Computed values

When α-LiAlO₂ (R3̄m, #166) is calculated with HSE06 hybrid DFT, the calculated least direct gap is 8.54 eV. When Cd(OH)2 (P-3m1) is calculated with HSE06 hybrid DFT, the calculated least direct gap is 3.85 eV. We ran HSE06 hybrid DFT on Cu₂CdGeS₄ (Cmc2₁, #36) and found that its calculated least direct gap is 1.44 eV. Experiment gives Cu2CdGeS4 (orthorhombic wurtzite-like, Pmn21) a band gap of 2.05 eV (quoted from earlier experiment). When KMnO₂ (C2/m, #12) is calculated with r²SCANh, the calculated least direct gap is 3.46 eV and the density is 4.04 g/cm³. When Cd4Br3Cl5 (P-3m1) is calculated with HSEsol, the calculated least direct gap is 4.49 eV, the density is 4.28 g/cm³ and the energy above competing phases is 2 meV/atom. We ran HSE06 hybrid DFT on rutile GeO2 (P42/mnm) and found that its calculated least direct gap is 3.82 eV, its density is 6.25 g/cm³ and its energy above competing phases is -457 meV/atom. Experiment gives it a band gap of 4.68 eV (rutile) and a density of 6.239 g/cm³ (α, tetragonal, 293 K). We ran HSE06 hybrid DFT on NaAuSeS (Cm, #8) and found that its calculated least direct gap is 1.67 eV, its density is 5.52 g/cm³ and its energy above competing phases is 28 meV/atom. We ran PBE+U on LiCrVO₃ (C2, #5) and found that its calculated least direct gap is 1.48 eV. We ran HSE06 hybrid DFT on LaBi₂O₄Cl (P4/mmm, #123) and found that its calculated least direct gap is 2.76 eV. When LaBi2O4Cl (P21/c) is measured, the band gap is 2.79 eV (powder, optical absorption edge). When PbPtO₄ (P2₁/m, #11) is calculated with HSE06 hybrid DFT, the calculated least direct gap is 1.91 eV and the density is 9.84 g/cm³. We ran r²SCAN+rVV10 on ThNBr (P6₃/mmc, #194) (no spin) and found that its calculated least direct gap is 1.64 eV. When LiAlSeBr₂ (C222, #21) is calculated with HSE06 hybrid DFT, the calculated least direct gap is 4.82 eV. We ran HSE06 hybrid DFT on RbLuTe₂ (R3̄m, #166) and found that its calculated least direct gap is 2.96 eV. We ran r²SCANh on LiTlS2 (R-3m) and found that its calculated least direct gap is 1.48 eV, its calculated band gap with spin-orbit coupling is 1.38 eV, its density is 5.79 g/cm³ and its energy above competing phases is 106 meV/atom. When Tl₂HfSnSe₄ (C2/c, #15) is calculated with HSE06 hybrid DFT, the calculated least direct gap is 1.87 eV. When KCuSe (P6₃/mmc, #194) is calculated with HSE06 hybrid DFT, the calculated least direct gap is 1.35 eV.